Computed values

compound & symmetry & case & functional & remark & result & experimental value \\
\hline
ordered Ba$_{0.5}$Sr$_{0.5}$Ga$_4$ & C2/m, #12 & -1% strain applied along the [100] axis & PET-MAD-S 1.6 (machine-learned potential) & - & atomic volume 21.5 Å³/atom & - \\
CsCl-type CsH & - & - & HSE06 & - & theoretical band gap 3.55 eV & CsH (Fm-3m): band gap 4.4 eV (at zero pressure) \\
ZrNb$_5$N$_6$ & Cmmm, #65 & - & r2SCAN & - & a 4.419 Å; b-axis length 13.40 Å; c 4.449 Å; volumetric mass density 8.066 g/cm³; nearest-neighbor distance averaged over all atoms 2.188 Å; minimum first-shell distance around N 2.161 Å & - \\
MnGa$_2$GeO$_6$ & P-6m2, #187 & - & PBEsol & - & N(E) within ~0.2 eV of E$_F$ 0.153 states/eV per atom; spin polarisation in the vicinity of the Fermi level 24.63 %; largest on-site spin moment 3.924 μ_B & - \\
BiIn3O6 & R3 & +3% uniaxial strain along [11-20], other dimensions held & PET-OMAD-S (machine-learned potential) & - & total energy per atom referenced to zero strain 8.791 meV atom⁻¹; uniaxial stress σ (positive in tension) 6.777 GPa & - \\
BAl$_3$As$_4$ & Amm2, #38 & - & MACE-MPA-0 (machine-learned potential) & - & formation enthalpy -0.21 eV atom⁻¹ & - \\
HfO$_2$ & P4$_2$/nmc, #137 & (001) biaxial strain, ε = +3% & PBEsol & - & ⟨ε$_∞$⟩ 5.175 & unstrained HfO2 (phase not stated): electronic permittivity 4 (from refractive index squared) \\
BaNa2S2 & P-3m1 & - & LDA & - & θ$_D$ from elastic constants 303.3 K & - \\
Pb$_2$SnTiO$_6$ & Amm2, #38 & - & PBE & doubtful & hole effective mass m$_h$* harmonically averaged over directions 0.721 mₑ & - \\
MoCoAl$_{10}$ & R-3, #148 & (0001) biaxial strain, ε = +1.6% & PBEsol & - & atomic volume 15.1 Å³/atom & - \\
BaCaGa4O8 & Imm2 & +2% biaxial strain in the (001) plane & HSE06@PBE & - & theoretical minimum vertical band gap 4.822 eV & - \\
In$_2$AlP$_2$As & Imm2, #44 & - & MACE-MPA-0 (machine-learned potential) & - & formation enthalpy -0.35 eV atom⁻¹ & - \\
PdNiGe$_2$ & Pmn2$_1$, #31 & -1.2% strain applied along the [010] axis & PBEsol & - & N(E) within ~0.2 eV of E$_F$ 0.309 states/eV per atom; uniaxial stress σ (positive in tension) -1.696 GPa & - \\
InGaNAs & Pm, #6 & +1% uniaxial deformation along [010], cell otherwise fixed & PBEsol & - & N(E) within ~0.2 eV of E$_F$ 0.102 states/eV per atom; total energy per atom referenced to zero strain 0.690 meV atom⁻¹; uniaxial stress σ (positive in tension) 1.337 GPa & - \\
ZrGeSi$_2$O$_8$ & Imm2, #44 & - & rigid-ion Morse (force field) & - & atomic volume 9.8 Å³/atom & - \\
ordered In$_{0.75}$Ga$_{0.25}$As & R3m, #160 & (0001) biaxial strain, ε = +0.8% & LDA & - & theoretical band gap 0.00 eV & unstrained In0.75Ga0.25As (alloy, F-43m): band gap 0.57 eV (12 K, band-to-band photoluminescence peak) \\